DFT results

In1 N5 Sc4 (R-3m, #166) was studied in vdW-DF-cx (remark: doubtful: it includes the strain energy of another functional's geometry), where its heat of formation equals -1.9 eV atom⁻¹.
HfZr5CN5 (Cm) was studied in PBEsol, where its heat of formation equals -1.8 eV atom⁻¹.
Within r2SCAN, Ta2ZrN3 (P-62m) is found to have a heat of formation of -1.4 eV atom⁻¹.
Mg1 O4 Sr1 (P21/c, #14) was studied in SevenNet-0 (machine-learned potential), where its heat of formation equals -1.7 eV atom⁻¹.
Within PBE+D3(BJ), Li2 N2 Sn1 (P-3m1, #164) (remark: doubtful: it includes the strain energy of another functional's geometry) is found to have a heat of formation of -0.4 eV atom⁻¹.
Within PBE, Fe1 Ge2 Ru3 Zn2 (I4mm, #107) is found to have a heat of formation of -0.1 eV atom⁻¹.
C3 Ge1 Si16 (P1, #1) was studied in PBE, where its heat of formation equals 0.1 eV atom⁻¹.
Within SevenNet-l3i5 (machine-learned potential), Cd3 Se1 Te2 (Imm2, #44) is found to have a heat of formation of -0.5 eV atom⁻¹.
Within MACE-MPA-0 (machine-learned potential), Sb3 Sc2 Y1 (Immm, #71) is found to have a heat of formation of -1.0 eV atom⁻¹.
Within MACE-MPA-0 (machine-learned potential), Nb1 S1 Se1 (R3m, #160) (remark: doubtful: it includes the strain energy of another functional's geometry) is found to have a heat of formation of -0.9 eV atom⁻¹.
Within PBE+D4, h-MgO (P63/mmc, #194) is found to have a heat of formation of -2.6 eV atom⁻¹. Experimentally, MgO (periclase, Fm-3m) has a formation enthalpy of -601.49 kJ/mol (298 K, calorimetry).
β-Ag2Te was studied in RPBE (remark: doubtful: it includes the strain energy of another functional's geometry), where its heat of formation equals 0.0 eV atom⁻¹. Experiment gives Ag2Te (P21/c) a formation enthalpy of -37.22 kJ/mol (tabulated standard enthalpy of formation).